MACE-MPA-0 (machine-learned potential) run on In2GaAlSb4 [Pmm2] finished: Debye temperature from elastic constants = 208.5 K
SevenNet-0 (machine-learned potential) run on tetragonal Ca2ZnN2 [I4/mmm, No. 139] finished: volume = 16 Å³/atom; vs measured: volume = 16.26 Å³/atom (diffraction)
DFT-LDA run on Ge2TeSe, sheet, uniaxial strain ε_xx = -1%, x ∥ shortest lattice vector finished: m_e* = 0.17 mₑ
GGA-PBEsol run on BaSnO2 [P4mm] finished: volume = 18 Å³/atom
PBE+U run on rhombohedral Co3PO4F3 [R3, No. 146] finished: cell length a = 12.01 Å, unit cell dimension c = 4.036 Å
TPSS run on HfSiO4 [P-3m1] finished: m_e* = 0.81 mₑ
GGA-PBEsol run on monoclinic AgInPBr [P2/m, No. 10], 6 GPa finished: cell length a = 6.691 Å, cell parameter along the b axis = 3.786 Å, unit cell dimension c = 9.494 Å, density = 6.915 g/cm³, average nearest-neighbor distance = 2.605 Å, shortest Br–X distance (X in the first shell) = 2.708 Å
AM05 run on monoclinic ScInO2Se [P2/m, No. 10], 5 GPa finished: volume = 16 Å³/atom
MACE-MPA-0 (machine-learned potential) run on monoclinic LiAsP3O10H [C2, No. 5] finished: softest optical mode frequency at q = 0 (negative if unstable) = -536.3 cm-1
r²SCAN run on monoclinic Cs4MnCo3F12 [C2/m, No. 12] finished: magnetic moment per atom = 0.2 μ_B/atom
GGA-PBE run on trigonal SiPdGe [P31m, No. 157] finished: calculated energy gap = 0.0 eV
revTPSS run on rhombohedral Nd2AlGaO6 [R-3, No. 148], ε_biax = -1.5% in the (0001) plane finished: highest spin magnetic moment among all atomic sites = 2.787 μ_B
r²SCAN run on TlInVO4 [P-3m1] finished: magnetic moment per atom = 0.0 μ_B/atom
GGA-PBEsol run on cubic PbTaSbO6 [F-43m, No. 216] finished: m_e* = 0.36 mₑ
PBE0@PBE run on GaS, sheet finished: calculated lowest direct bandgap = 4.353 eV
r²SCAN run on trigonal W3Mo5N8 [P-3m1, No. 164] finished: cell length a = 2.849 Å, unit cell dimension c = 22.98 Å, density = 11.76 g/cm³, average nearest-neighbor distance = 2.156 Å, shortest W–X distance (X in the first shell) = 2.125 Å, maximum distance from W to its first-shell neighbors = 2.243 Å